Simulation summary

Q: What does r2SCAN give for NiPdFe in Imm2?
A: The density of states within about 0.2 eV of the Fermi level is 0.577 states/eV per atom, the mean Fermi velocity is 4.465 10⁵ m/s, the spin polarisation near the Fermi level is -56.11 % and the largest spin moment on one atom is 3.166 μB.

Task: estimate the PBEsol result for GaAlAs2 in P3m1.
Answer: shear modulus (Hill average) 40.02 GPa, Young's modulus (Hill average) 101.0 GPa, elastic constant C11 130.0 GPa, elastic constant C12 47.57 GPa and elastic constant C13 32.90 GPa

Task: estimate the PBE result for In$_2$BAsSb$_2$ in P3m1 (remark: without LO-TO splitting).
Answer: highest zone-center phonon 569 cm⁻¹

Q: What does PBE give for Ni5Cd4Ga in P4/m (on the lattice of Ni5Zn4Ga)?
A: The density of states within about 0.2 eV of the Fermi level is 0.499 states/eV per atom.

Q: What does PBE give for hcp Hf in P63/mmc?
A: The volume is 22.4 Å³ per atom.
Experimentally, it has a volume of 22.38 Å³/atom (diffraction).

Q: What does PBEsol give for NiTi$_3$Si$_4$ in Pm (+1% equibiaxial strain in (001))?
A: The calculated band gap is 0.00 eV.

Q: What does PBEsol give for Ti$_4$Zr$_3$N$_7$ in C2/m (uniaxial [001] strain of +0.8%)?
A: The longest distance from N to its first shell of neighbours is 2.307 Å and the mean transverse strain is -0.172 %.

Task: estimate the MACE-MPA-0 (machine-learned potential) result for Ni3Al2Sb2 in Cm (+1.2% shear strain between [001] and [010]).
Answer: energy relative to the unstrained cell 0.436 meV/atom and shear stress 0.717 GPa

Q: What does rSCAN give for quaternary Heusler AlCoMnV?
A: The volume is 11.5 Å³ per atom.

Q: What does PBEsol give for NiAs-type MoN in P63/mmc (+2% biaxial strain in the (0001) plane)?
A: The lattice constant a is 2.886 Å, the lattice constant c is 5.586 Å, the density is 9.063 g/cm³, the mean distance to the nearest neighbour is 2.174 Å, the shortest distance from N to its first shell of neighbours is 2.174 Å and the longest distance from N to its first shell of neighbours is 2.174 Å.
As measured, unstrained MoN (hexagonal) has a density of 9.18 g/cm³ (theoretical (full) density).

Task: estimate the PBE result for CdSn$_2$SeTe$_2$ in P3m1.
Answer: density 6.363 g/cm³, mean distance to the nearest neighbour 3.053 Å, lattice constant a 4.397 Å, lattice constant c 10.66 Å and mean distance from the Cd site to its 6 nearest neighbours 3.011 Å

Task: estimate the BLYP result for FeCoPdIr in Pmmm.
Answer: density of states within about 0.2 eV of the Fermi level 1.084 states/eV per atom, mean Fermi velocity 3.173 10⁵ m/s, spin polarisation near the Fermi level 7.52 % and largest spin moment on one atom 2.690 μB

Task: estimate the r2SCAN result for CdSnO$_3$ (cadmium metastannate) in R32 (-3% equibiaxial strain in (0001)).
Answer: energy relative to the unstrained cell 22.94 meV/atom and mean in-plane stress, positive in tension -9.604 GPa

Task: estimate the SCAN result for IrRu$_2$MoO$_8$ in Pmmm (remark: doubtful: it includes the strain energy of another functional's geometry).
Answer: formation energy -1.40 eV per atom

Task: estimate the PBE+U result for NaBe3CoF9 in Cc.
Answer: lattice constant a 11.15 Å, lattice constant b 6.460 Å, lattice constant c 9.744 Å and β of the conventional cell 90.30 °

Task: estimate the PBEsol result for Ni$_2$SrAs$_2$ in P4/nmm.
Answer: volume 16.8 Å³ per atom

Task: estimate the r2SCAN result for fcc copper (+1% equibiaxial strain in (001)) (remark: doubtful: the differences between the cells may be largely numerical noise or rounding).
Answer: density of states within about 0.2 eV of the Fermi level 0.280 states/eV per atom

Q: What does GW (G0W0@LDA) give for perovskite potassium tantalate (-3.6% equibiaxial strain in (001))?
A: The calculated band gap is 3.73 eV.
In the lab, unstrained KTaO3 (perovskite, Pm-3m) shows a band gap of 3.5 eV (approximate).

Q: What does PBEsol give for LiOH in R3m?
A: The lattice constant a is 3.404 Å, the lattice constant c is 6.733 Å, the density is 1.766 g/cm³, the mean distance to the nearest neighbour is 1.302 Å, the shortest distance from O to its first shell of neighbours is 0.985 Å and the longest distance from O to its first shell of neighbours is 0.985 Å.
In experiments on LiOH (P4/nmm), the density is 1.45 g/cm³ (298 K).

Q: What does r2SCAN give for TiZrSr$_2$O$_6$ in I4/m (uniaxial [001] strain of -0.5%)?
A: The static dielectric constant is 75.7.

Q: What does SevenNet-l3i5 (machine-learned potential) give for WO$_3$ (tungsten trioxide) in P4/nmm (-1% equibiaxial strain in (110))?
A: The energy relative to the unstrained cell is 4.681 meV/atom and the mean in-plane stress, positive in tension is -5.391 GPa.

Task: estimate the PBEsol result for MoP in P-6m2 (+0.8% uniaxial strain along [0001]).
Answer: calculated band gap 0.00 eV
As measured, unstrained MoP (P-6m2) has a band gap of 0 eV (a metal, no gap).

Task: estimate the PBE result for argutite (germanium dioxide) (ε$_{biax}$ = +2.25% in the (110) plane, all other strains zero) (remark: without LO-TO splitting).
Answer: highest zone-center phonon 742 cm⁻¹
When unstrained GeO2 (rutile, P42/mnm) is measured, the highest zone-centre phonon is 870 cm⁻¹ (single crystal, B2g, Raman).

Task: estimate the HSE03 result for a sheet of Sc2Se2Te (-1.5% biaxial strain in its plane) (remark: doubtful).
Answer: electron affinity 4.75 eV